Calculated properties

monoclinic ordered Sn$_{0.5}$Si$_{0.5}$Se$_{2}$ (space group #3) by PBE → volume 30 Å³/atom
hexagonal BCMn (space group #187) by PBE → volume 8 Å³/atom
hexagonal PbSe (lead selenide) (space group #194) by vdW-DF-cx → volume 30 Å³/atom; vs expt.: PbSe (Fm-3m): volume = 28.71 Å³/atom (diffraction)
trigonal C$_{2}$HfSi (space group #156) by PBEsol → volume 13 Å³/atom
orthorhombic MoNb (space group #65) by PBEsol → volume 16 Å³/atom
HgGeO3 (space group R32), -3% biaxial strain in the (0001) plane by WC → volume 11 Å³/atom
B2 AuMg by PET-MAD-S 1.6 (machine-learned potential) → volume 18 Å³/atom; vs expt.: volume = 17.48 Å³/atom (diffraction)
orthorhombic BiF$_{12}$K$_{2}$Sb (space group #65), uniaxial [100] strain of +1.5% by PBEsol → volume 18 Å³/atom
hexagonal AlAu$_{2}$O$_{4}$Pb (space group #187), +1% isotropic strain within the (0001) plane by PBE → volume 14 Å³/atom
corundum-type titanium(III) oxide, +0.5% isotropic strain within the (10-10) plane by GFN1-xTB (tight binding) → volume 10 Å³/atom; vs expt.: unstrained Ti2O3 (R-3c): volume = 10.44 Å³/atom (diffraction)
wurtzite zinc selenide, uniaxial [0001] strain of +0.5% by Stillinger-Weber (force field) → volume 23 Å³/atom; vs expt.: unstrained ZnSe (P63mc): volume = 22.39 Å³/atom (diffraction)
IrTe2 (space group C2/m) by PW91 → volume 25 Å³/atom; vs expt.: IrTe2 (C2): volume = 23.77 Å³/atom (100 K, diffraction)
quaternary Heusler CoFeGeMn by PET-OMat-S (machine-learned potential) → volume 12 Å³/atom
monoclinic ordered Sn$_{0.25}$Ge$_{0.25}$Si$_{0.5}$O$_{2}$ (space group #10), +1.5% isotropic strain within the (001) plane by PBEsol → volume 9 Å³/atom
Li7TaO6 (space group R3) by LDA → volume 9 Å³/atom
cubic Li$_{2}$PdSb (space group #216) by SCAN → volume 16 Å³/atom
orthorhombic ordered W$_{0.25}$Mo$_{0.75}$Te$_{2}$ (space group #44), +2% isotropic strain within the (010) plane by rev-vdW-DF2 → volume 26 Å³/atom
Pt2SiO4 (space group Fd-3m) by PBEsol → volume 11 Å³/atom
bcc lithium, bcc starting configuration by PET-MAD-S 1.6 (machine-learned potential) → volume 21 Å³/atom; vs expt.: volume = 21.63 Å³/atom (293 K, diffraction)
monoclinic InS$_{2}$Se$_{2}$Ta (space group #6), +1% isotropic strain within the (100) plane by PBE+D3(BJ) → volume 24 Å³/atom
δ-tungsten mononitride (space group #187) by CHGNet 0.3.0 (machine-learned potential) → volume 10 Å³/atom; vs expt.: volume = 10.23 Å³/atom (diffraction)
LiLaBi2 (space group P4/nmm), +0.75% uniaxial strain along [110] by PBEsol → volume 27 Å³/atom
cubic aluminum antimonide by SevenNet-l3i5 (machine-learned potential) → volume 30 Å³/atom; vs expt.: volume = 28.86 Å³/atom (diffraction)
tetragonal Al$_{2}$HfO$_{6}$Sr (space group #123) by SevenNet-l3i5 (machine-learned potential) → volume 10 Å³/atom
NiPtF6 (space group R-3) by LDA → volume 11 Å³/atom; vs expt.: volume = 12.00 Å³/atom (diffraction)
monoclinic Co$_{3}$P$_{4}$Rh$_{3}$Sc (space group #6), uniaxial [010] strain of -1.2% by PBEsol → volume 12 Å³/atom
orthorhombic Fe$_{2}$HfSi$_{2}$ (space group #57) by MACE-MPA-0 (machine-learned potential) → volume 13 Å³/atom
cubic O$_{6}$SnSr$_{2}$Zr (space group #225) by PBEsol → volume 14 Å³/atom
osbornite (titanium nitride), P = 10 GPa by PBE → volume 9 Å³/atom; vs expt.: TiN (Fm-3m) at ambient pressure: volume = 9.51 Å³/atom (diffraction)
monoclinic ordered SrHf$_{0.5}$Zr$_{0.5}$O$_{3}$ (space group #14), +1.6% isotropic strain within the (001) plane by PBE → volume 14 Å³/atom
CuAlTe2 (space group P3m1) by LDA+U → volume 27 Å³/atom
tetragonal HfO$_{6}$SnSr$_{2}$ (space group #123) by CHGNet 0.3.0 (machine-learned potential) → volume 14 Å³/atom